Ir [P-3m1]; r2SCAN; cell volume per atom 14.2 Å^3/atom [observed: Ir (Fm-3m): volume = 14.15 Å³/atom (diffraction)]
sodium niobium oxide (NaNbO2) [P63/mmc]; r2SCAN; crystallographic density D_x 5.64 g/cm3; decomposition energy (negative if stable) -88 meV atom⁻¹; cohesive energy 5.76 eV per atom